First-principles data

According to r²SCAN, ZnPtSb (F-43m) has a volume of 19.8 Å³ per atom.

At the PET-OMat-S (machine-learned potential) level, LaAu2ZnGa (I-4m2) (remark: doubtful: it relaxed to a cell whose proportions differ from the given one's by over 8%) shows a lowest optical phonon at the zone centre (negative if imaginary) of 45.66 cm⁻¹.

According to r²SCAN+rVV10, Ti4Pt3NiGe4 (R3m) has a volume of 16.7 Å³ per atom.

At the HSE12s level, MgAg2Cu (I4/mmm) ((110) plane strained biaxially by +1.2%) shows a density of states within about 0.2 eV of the Fermi level of 0.253 states/eV per atom, a mean Fermi velocity of 14.65 10⁵ m/s, an energy relative to the unstrained cell of 2.203 meV/atom and a mean in-plane stress, positive in tension of 1.651 GPa.

According to PET-OMat-S (machine-learned potential), Cu3PTe4 (P-43m) has a longitudinal speed of sound in a polycrystal of 3.697 km/s, a transverse speed of sound in a polycrystal of 1.786 km/s and an elastic Debye temperature of 201.3 K.

At the r²SCAN level, K2MgGeSeS3 (Cm) shows a mean electron effective mass of 0.70 electron masses.

At the rVV10 level, GaAlTeS2 (Cmc21) shows a highest zone-centre vibration of the computed cell of 341.5 cm⁻¹.

According to GGA-PBEsol, CsI2 (C2/m) has a density of 4.118 g/cm³, a mean distance to the nearest neighbour of 3.296 Å, a lattice constant a of 7.206 Å, a lattice constant b of 7.204 Å, a lattice constant c of 12.54 Å and a β of the conventional cell of 106.7 °.

According to HSE, LiAgF2 (R-3m) has a volume of 12.3 Å³ per atom.

According to HSE, Cs3H2F (Immm) (+1.5% (001) biaxial strain, out-of-plane dimension fixed) has a computed smallest direct gap of 3.795 eV.

According to HSE, Sn6SiGe5 (Cm) has a shear modulus (Hill average) of 38.47 GPa, a Young's modulus (Hill average) of 93.77 GPa, a highest zone-centre vibration of the computed cell of 374.4 cm⁻¹, an energy of mixing from SnGe and SnSi in the Imm2 structure of -0.714 meV/atom, a Poisson's ratio (Hill average) of 0.219 and a Vickers hardness (empirical estimate) of 5.809 GPa.

According to HSE, Na2Ga2OSe3 (C2) (+1% [010] uniaxial strain, lateral dimensions fixed) has a computed smallest direct gap of 2.982 eV.

According to r²SCAN, Zn6S3SeTe2 (P3m1) has a lowest optical phonon at the zone centre (negative if imaginary) of 32.05 cm⁻¹, a mean lattice thermal conductivity at 300 K of 8.060 W/(m K), a lattice thermal conductivity across the c axis at 300 K of 9.236 W/(m K) and a mean lattice thermal conductivity at 300 K with a single isotope of each element of 8.329 W/(m K).

At the GGA-PBEsol level, Pb2SeS (C2/m) shows a formation energy of -0.55 eV per atom.

At the GW (G0W0@PBE) level, PbLa2TiO6 (R-3) shows a computed band gap of 3.06 eV.

At the r²SCAN level, Zr2Pb2CGe3 (Pmm2) (remark: without LO-TO splitting) shows a highest zone-center phonon frequency of 570 cm⁻¹.

At the r²SCAN level, Pt4Pd3In (I4/mmm) (on the lattice of Pt4Pd3Al) shows a mean distance to the nearest neighbour of 2.734 Å and a mean distance from the In site to its 12 nearest neighbours of 2.771 Å.

According to PET-OMAD-S (machine-learned potential), ScZrV2P2 (I4mm) has a shear modulus (Hill average) of 74.05 GPa, a Young's modulus (Hill average) of 191.5 GPa, an elastic constant C11 of 208.3 GPa, an elastic constant C12 of 169.7 GPa, an elastic constant C13 of 83.40 GPa and an elastic constant C33 of 298.0 GPa.

According to r²SCAN+rVV10, hexagonal zinc telluride (P63mc) has a computed band gap of 1.88 eV. As measured, ZnTe (P63mc) has a band gap of 2.3 eV (nanostructure, micro-photoluminescence of single nanowires at room temperature).

According to HSE, MoCu (P21/m) has a density of states within about 0.2 eV of the Fermi level of 0.457 states/eV per atom and a mean Fermi velocity of 5.083 10⁵ m/s.

According to LDA, Sc2IrCo (Fm-3m) has a net magnetic moment of 0.00 μB per atom.

At the GGA-PBEsol level, SrFe2F6 (P-31m) shows a lowest optical phonon at the zone centre (negative if imaginary) of -289.7 cm⁻¹.

According to r²SCAN, Zn5S3SeTe (R3m) (remark: doubtful) has a lattice thermal conductivity along the c axis at 300 K of 6.638 W/(m K).

At the GGA-PBEsol level, InGaAlAs3 (C2221) (remark: doubtful: two programs disagree under PBEsol) shows a mean electronic relative permittivity of 12.73 and a long-wavelength refractive index (mean over directions) of 3.569.